At the rSCAN level, monoclinic chromium(II,III) fluoride (C2/c, No. 15) shows a maximum spin magnetic moment on a single atom of 2.919 Bohr magnetons. As measured, it has an ordered moment of 3.59 μB (for Cr, 2 K, neutron powder diffraction).

According to GGA-PBEsol, tetragonal ordered Na0.5Cs0.5Cl0.5I0.5 (P4/mmm, No. 123) has a volume per atom of 42.7 Å3/atom.

At the HSE06@PBE level, In2AlN3 (P-3m1) (at 8 GPa) shows a calculated E_g of 2.23 eV.

According to GGA-PBEsol, TiTaW2 (P4/mmm) has an elastic stiffness constant C13 of 193.6 GPa, an elastic stiffness constant C33 of 320.4 GPa, an elastic stiffness constant C44 of 67.07 GPa, a ħω_p (directional average) of 8.031 eV, an in-plane Drude plasma frequency of 7.941 eV and an ω_p ∥ c of 8.210 eV.

At the PBE+D3(BJ) level, trigonal Sn2HfS6 (P-3m1, No. 164) (-3% biaxial strain in the (0001) plane, other dimensions held) shows an average electron effective mass of 0.47 m_0.

At the PBE+D2 level, MnFe2Pd (Pmmm) (on the lattice of MnFe2Ni) (remark: doubtful) shows a total magnetic moment per atom of 0.60 μB per atom.

According to MACE-MPA-0 (machine-learned potential), orthorhombic VAsF (Cmmm, No. 65) (remark: not the ground state) has a volume per atom of 17.6 Å3/atom.

At the GGA-PBEsol level, hexagonal MnCo (P-6m2, No. 187) shows a density ρ of 9.429 g/cm³, a nearest-neighbor distance averaged over all atoms of 2.404 Å, a lattice parameter along the a axis of 2.437 Å, a cell length c of 3.899 Å and an average distance from the Mn site to its 6 nearest neighbors of 2.404 Å.

At the GGA-PBE level, LuNbSi2 (Pmc21) shows a calculated E_g of 0.00 eV.

According to GGA-PBEsol, trigonal potassium hexafluorogermanate (-1% uniaxial strain along [0001]) has a lowest zone-center optical phonon frequency (negative if imaginary) of 80.99 cm^-1, a mean electronic dielectric constant ε_∞ of 2.110, a n_∞ (orientational average) of 1.453 and a birefringence Δn (n_e − n_o) of -0.014. When unstrained K2GeF6 (P-3m1) is measured, the refractive index is 1.381 (at 589 nm, least principal value).

According to GGA-PBE, Pb2ZrTiO6 (Fm-3m) has a volume per atom of 13.5 Å3/atom.

According to GGA-PBEsol, rhombohedral Au2O3I (R-3m, No. 166) (at 8 GPa) has a volume per atom of 15.4 Å3/atom.

At the rigid-ion Morse (force field) level, high-temperature clinoenstatite (MgSiO3) (C2/c) shows an energy relative to the C2/m phase of -263.0 meV per atom.

At the PET-OMat-S (machine-learned potential) level, NiSi (Pmmn) (-1.5% uniaxial strain along [100]) shows a lowest zone-center optical phonon frequency (negative if imaginary) of 183.0 cm^-1.

According to GGA-PBEsol, SnTa2CGe2 (I-4m2) has an electronic density of states near the Fermi level (within about 0.2 eV) of 0.577 states/eV per atom.

According to optB86b-vdW, 2H-SiC (P63mc) has an E_f of -0.28 eV per atom. Measurements on SiC (3C, F-43m) find a formation enthalpy of -62.7 kJ/mol (298 K).

According to rev-vdW-DF2, monoclinic Al2B4N5P (Cm, No. 8) (+0.8% biaxial strain in the (001) plane) has a longest center-to-vertex distance in the P coordination polyhedron of 1.963 Å and an out-of-plane strain ε_⊥ for the (001) orientation of -2.060 %.

At the GGA-PBE level, hexagonal CrMnZnAl9 (P-6m2, No. 187) shows a total magnetic moment per atom of 0.23 μB per atom.

At the revTPSS level, La3Pt3Sb4 (I-43d) shows a calculated E_g of 0.00 eV.

At the PBEsol+D3(BJ) level, an atomically thin sheet of Sn2SbPCl2 (remark: doubtful) shows an ionization energy of 5.19 eV.

According to PET-OMat-S (machine-learned potential), trigonal Ga3Al3As5Sb (P3m1, No. 156) has a volume per atom of 24.6 Å3/atom.

According to MS2, hexagonal ordered Si0.5Sn0.5 (P63mc, No. 186) (remark: doubtful: it includes the strain energy of another functional's geometry) has an energy relative to the Cm phase of -205.6 meV per atom.

At the r²SCAN level, trigonal Pb2SnS3 (P-3m1, No. 164) shows a K_0 of 58 GPa.

According to PET-OMAD-S (machine-learned potential), Ge3Si5 (Amm2) has an E_f of 0.01 eV per atom.